DFT results

Experiment gives PdS (P42/m) a band gap of 1.6 eV (approximate, n-type). We ran r²SCAN on palladium monosulfide (PdS) (P6₃/mmc, hexagonal) (on the lattice of NiS) and found that its calculated energy gap is 0.00 eV. In experiments on Mg (P63/mmc), the volume is 23.24 Å³/atom (diffraction). We ran PBE on hexagonal close-packed elemental magnesium and found that its volume per atom is 22.9 A^3/atom. As measured, InP (F-43m) at ambient pressure has a shear modulus of 34 GPa, a Young's modulus of 95 GPa (polycrystal) and a Poisson's ratio of 0.292 (isotropic average of measured elastic constants). As measured, InP (cubic ZnS structure, F-43m) at ambient pressure has a C44 of 46 GPa. As measured, InP (zinc-blende, F-43m) at ambient pressure has a C11 of 102.2 GPa (single crystal, 298 K, average of three measurements, ultrasound velocity). As measured, InP (zincblende, F-43m) at ambient pressure has a C12 of 56.1 GPa (300 K). When zinc-blende indium monophosphide (at 4 GPa) is calculated with PET-OMAD-S (machine-learned potential), the Hill-averaged shear modulus GH is 29.84 GPa, the polycrystalline Young's modulus (Hill) is 80.01 GPa, the elastic constant C11 is 107.8 GPa, the elastic constant C12 is 71.49 GPa, the elastic constant C44 is 41.63 GPa and the ν_VRH is 0.341. When unstrained Cu (Fm-3m) is measured, the plasma energy is 9.04 eV (unscreened Drude value) and the plasma energy is 8.8 eV (Drude fit to optical data). When fcc copper (-0.8% biaxial strain in the (001) plane) is calculated with r²SCAN, the average DOS within approximately ±0.2 eV of the Fermi level is 0.284 states/eV per atom, the mean Fermi velocity ⟨vF⟩ is 11.42 10⁵ m/s, the direction-averaged Drude plasma frequency is 9.311 eV, the Drude plasma frequency for light polarized in the basal plane is 9.308 eV, the Drude plasma energy ħω_p along the c axis is 9.316 eV and the direction-averaged resistivity scaling figure of merit (ρ0λ) is 6.531 10⁻¹⁶ Ω m². When P₂Ru₂Y (I4/mmm, tetragonal) is calculated with PET-OMAD-S (machine-learned potential), the elastic constant C44 is 103.7 GPa, the ν_VRH is 0.244, the polycrystalline P-wave velocity is 6.263 km s⁻¹, the transverse wave speed cT in a polycrystalline solid is 3.644 km s⁻¹ and the Debye characteristic temperature from elastic data is 485.6 K. In the lab, GeO2 (P42/mnm) shows a thermal conductivity of 52.9 W/(m K) (film, 1100 nm, along c, 300 K, time-domain thermoreflectance). When germanium(IV) oxide (GeO₂) (I4₁/amd, tetragonal) is calculated with PBEsol (remark: doubtful), the κph ∥ c at 300 K is 28.98 W/(m·K). When antifluorite Li2Se (Fm-3m) (+0.5% biaxial strain in the (001) plane) is calculated with PBEsol, the calculated minimum direct energy gap is 3.307 eV. We ran PBEsol on Ca3GeN (Pm-3m) and found that its resistivity ρ at 300 K is 69.2 uOhm cm. We ran PBEsol on CNZr₃ (R3m, rhombohedral) and found that its min. optical phonon freq. at Γ (imag. as negative) is 108.2 cm-1. When unstrained PbSe (Fm-3m) is measured, the zone-centre TO phonon is 44 cm⁻¹ (300 K). When rock-salt PbSe (Fm-3m) (-2% uniaxial strain along [001]) is calculated with PBEsol (remark: without LO-TO splitting), the highest optical phonon frequency at Γ is 78 cm-1. When L21 GaNi₂Sc is calculated with LDA, the bulk modulus B0 is 163 GPa. We ran PBE on AlAsGaN (Pmm2, orthorhombic) and found that its average DOS within approximately ±0.2 eV of the Fermi level is 0.155 states/eV per atom and its mean Fermi velocity ⟨vF⟩ is 4.597 10⁵ m/s. When AlB2N2P (I-4m2) (+1.2% biaxial strain in the (001) plane) is calculated with PBEsol, the cell length a is 3.005 angstrom, the c is 12.56 angstrom, the mass density is 3.151 g cm⁻³, the ⟨dNN⟩ is 1.778 angstrom, the distance from aluminum to the closest atom in its first coordination shell is 1.871 angstrom and the d_max from Al to its first coordination shell is 1.871 angstrom. In experiments on PbTiO3 (P4mm), the volume is 12.62 Å³/atom (298 K, diffraction). We ran SevenNet-0 (machine-learned potential) on macedonite (lead(II) titanate) (remark: doubtful: it relaxed to a cell whose proportions differ from the given one's by over 8%) and found that its volume per atom is 14.3 A^3/atom. We ran PET-OMAD-S (machine-learned potential) on O3-NaO₂Sc and found that its Hill-averaged shear modulus GH is 72.60 GPa, its polycrystalline Young's modulus (Hill) is 176.9 GPa, its elastic constant C11 is 268.2 GPa, its elastic constant C12 is 67.15 GPa, its elastic constant C13 is 33.89 GPa and its elastic constant C33 is 168.5 GPa. When B20 AlPt is calculated with PBEsol, the average DOS within approximately ±0.2 eV of the Fermi level is 0.166 states/eV per atom, the Hill-averaged shear modulus GH is 82.03 GPa, the polycrystalline Young's modulus (Hill) is 217.0 GPa, the elastic constant C11 is 322.2 GPa, the elastic constant C12 is 144.8 GPa and the elastic constant C44 is 77.87 GPa. In the lab, NiZn (P4/mmm) shows a = 2.747, c = 3.19 Å (β1, CuAu (L1_0) type, at 50 at.% Ni, X-ray diffraction). When beta1-NiZn (P4/mmm) is calculated with PBEsol, the cell length a is 2.669 angstrom, the c is 3.228 angstrom, the mass density is 8.960 g cm⁻³ and the ⟨dNN⟩ is 2.483 angstrom. When ScH2 (Fm-3m) is measured, the volume is 9.12 Å³/atom (diffraction). We ran LDA on fluorite-type scandium(II) hydride and found that its volume per atom is 8.6 A^3/atom. When ordered Sc₀.₅Al₀.₅N (R3m, rhombohedral) is calculated with PET-OMat-S+D3(BJ) (machine-learned potential), the volume per atom is 12.4 A^3/atom. When Mo3Cu (Pm-3m) is calculated with PBEsol, the λe-ph is 0.470 and the electron mean free path at 300 K is 7.423 nm. When Ta3Mo (Fm-3m) is calculated with PBEsol, the bulk modulus B0 is 226 GPa. We ran PBE on ordered In₀.₅Al₀.₅N (R3m, rhombohedral) and found that its orientationally averaged effective hole mass (harmonic average) is 0.346 m0. As measured, MgF2 (P42/mnm) has a volume of 10.87 Å³/atom (diffraction). We ran PBEsol on rutile MgF2 (P42/mnm) and found that its volume per atom is 11.0 A^3/atom. When AlBP₂ (P3m1, trigonal) (-1% biaxial strain in the (11-20) plane) is calculated with HSE06@PBE, the calculated minimum direct energy gap is 2.025 eV.